Simulation summary

NaCaHSiO4 (space group P21) by MACE-MPA-0+D3(BJ) (machine-learned potential) → mean atomic volume 11.7 Å³ per atom [expt.: volume = 11.62 Å³/atom (diffraction)]
NbTiCaBaO<sub>6</sub> (space group P4mm, tetragonal) by MACE-MPA-0 (machine-learned potential) → mean atomic volume 13.2 Å³ per atom
ZnHgS<sub>2</sub> (space group P3m1, trigonal) by Stillinger-Weber (force field) → mean atomic volume 22.3 Å³ per atom
AlIn<sub>2</sub>AsSb<sub>2</sub> (space group P3m1, trigonal) by PET-OMAD-S (machine-learned potential) → mean atomic volume 30.5 Å³ per atom
Al<sub>3</sub>ScGa<sub>2</sub>B<sub>2</sub>N<sub>8</sub> (space group Cm, monoclinic) by PBE → mean atomic volume 10.0 Å³ per atom
L12 Au<sub>3</sub>Cu by EAM (force field) → mean atomic volume 15.3 Å³ per atom [expt.: volume = 15.76 Å³/atom (diffraction)]
GaInO3 (space group R-3) by r2SCAN → mean atomic volume 11.1 Å³ per atom [expt.: GaInO3 (P63/mmc): volume = 11.42 Å³/atom (diffraction)]
CaHfTe3 (space group Pnma, #62) by PET-MAD-S 1.6 (machine-learned potential) → mean atomic volume 31.0 Å³ per atom
AlZr<sub>2</sub> (space group I4/mcm, tetragonal) by EAM (force field) → mean atomic volume 21.4 Å³ per atom
CuPt-ordered GaInSb<sub>2</sub> by PBE → mean atomic volume 33.8 Å³ per atom
Mo<sub>2</sub>W (space group I4/mmm, tetragonal) by PBEsol → mean atomic volume 15.4 Å³ per atom
CdPbCs<sub>2</sub>Br<sub>5</sub>Cl (space group P4/mmm, tetragonal) by PBE → mean atomic volume 38.4 Å³ per atom
SnSeS (space group P2/m, monoclinic) by PET-OMAD-S+D3(BJ) (machine-learned potential) (remark: doubtful: it relaxed to a cell whose proportions differ from the given one's by over 8%) → mean atomic volume 22.4 Å³ per atom
WMoSe4 (space group P-6m2) by LDA+SOC → mean atomic volume 19.5 Å³ per atom
PdCo (space group Pmmn, orthorhombic) by MEAM (force field) (remark: doubtful: it relaxed to a cell whose proportions differ from the given one's by over 8%) → mean atomic volume 13.0 Å³ per atom
Ga<sub>2</sub>AlInP<sub>4</sub> (space group Cm, monoclinic) by SevenNet-l3i5 (machine-learned potential) → mean atomic volume 22.2 Å³ per atom
NbSSe (space group P-3m1) by PBE+D3(BJ) → mean atomic volume 19.9 Å³ per atom
NaH4AsO5 (space group P21/m) by SevenNet-0+D3(BJ) (machine-learned potential) → mean atomic volume 10.4 Å³ per atom [expt.: volume = 10.66 Å³/atom (diffraction)]
Cu<sub>3</sub>InO<sub>2</sub> (space group R-3m, rhombohedral) by WC → mean atomic volume 15.5 Å³ per atom
Mg<sub>3</sub>SbAs (space group Cmme, orthorhombic) by r2SCAN → mean atomic volume 26.0 Å³ per atom
ZrTe2 (space group P-3m1) by PBE+D3(BJ) → mean atomic volume 28.1 Å³ per atom
delafossite CoPdO<sub>2</sub> (space group R-3m, rhombohedral) by PBEsol → mean atomic volume 10.1 Å³ per atom
Pb<sub>3</sub>Zn (space group Pm-3m, cubic) by PBEsol → mean atomic volume 26.7 Å³ per atom
SiGe<sub>7</sub> (space group Cm, monoclinic) by PBEsol → mean atomic volume 22.3 Å³ per atom